When monoclinic CaLaCrTiO6 (space group Pc, No. 7) is calculated with r2SCAN+U, the volume is 11.5 Å³/atom.
When rhombohedral scandium zirconate (space group R-3, No. 148) is calculated with DFT-r2SCAN, the volume is 12.1 Å³/atom.
When orthorhombic TaW5 (space group Cmmm, No. 65) is calculated with revTPSS, the volume is 15.9 Å³/atom.
We ran DFT-r2SCAN on triclinic Zr15VO32 (space group P1, No. 1) and found that its volume is 11.2 Å³/atom.
We ran DFT-r2SCAN on Y3GaC (space group Pm-3m) and found that its volume is 22.9 Å³/atom.
We ran r2SCANh on NiVO4 (space group C2/m) and found that its volume is 10.9 Å³/atom.
We ran r2SCAN+rVV10 on rhombohedral Ra4CoO6 (space group R-3c, No. 167) and found that its volume is 17.9 Å³/atom.
We ran DFT-r2SCAN on orthorhombic ordered Sn0.5Si0.5O2 (space group Cmcm, No. 63) and found that its volume is 11.8 Å³/atom.
We ran DFT-HSE06 on MgSiAsP (space group Cc) and found that its volume is 22.1 Å³/atom.
We ran DFT-r2SCAN on rhombohedral Co8Al16B (space group R3m, No. 160) (non-spin-polarized) and found that its volume is 12.8 Å³/atom.
When low-temperature tetragonal La2CoO4 is calculated with r2SCAN+U, the volume is 13.9 Å³/atom. Experimentally, La2CoO4 (Cmce) has a volume of 13.50 Å³/atom (diffraction).
When orthorhombic dicalcium germanate (space group Pnma, No. 62) is calculated with r2SCAN+rVV10, the volume is 14.3 Å³/atom. As measured, it has a volume of 14.46 Å³/atom (295 K, diffraction).
When orthorhombic Nb8Ga (space group Fmmm, No. 69) is calculated with DFT-r2SCAN, the volume is 17.7 Å³/atom.
We ran r2SCAN+U on CoIn7V8O28 (space group P1) and found that its volume is 13.3 Å³/atom.
We ran DFT-HSE06 on tetragonal bismuth copper selenium oxide (space group P4/nmm, No. 129) and found that its volume is 17.3 Å³/atom.
When tetragonal Pd5AgP (space group P4/mmm, No. 123) is calculated with DFT-r2SCAN, the volume is 15.3 Å³/atom.
We ran DFT-r2SCAN on tetragonal La6Sn3N2 (space group I4/mmm, No. 139) and found that its volume is 30.0 Å³/atom.
We ran DFT-r2SCAN on rhombohedral Ca3SO6 (space group R-3, No. 148) and found that its volume is 11.2 Å³/atom.
We ran rev-vdW-DF2 on rhombohedral Pm2SCl2 (space group R-3m, No. 166) and found that its volume is 25.6 Å³/atom.
We ran r2SCAN+rVV10 on tetragonal Ga2BiP (space group I-42d, No. 122) and found that its volume is 25.0 Å³/atom.
When monoclinic V3O2Te4 (space group C2/m, No. 12) is calculated with r2SCAN+rVV10, the volume is 23.6 Å³/atom.
We ran DFT-HSE06 on triclinic Zr8Mo4O16(NO4)(PO4)7 (space group P1, No. 1) and found that its volume is 15.5 Å³/atom.
When Cu4CdZnSn2S8 (space group P-42m) is calculated with r2SCAN+rVV10, the volume is 20.2 Å³/atom.
When monoclinic Ca2Si5N8 (space group Cc, No. 9) is calculated with DFT-r2SCAN, the volume is 12.0 Å³/atom.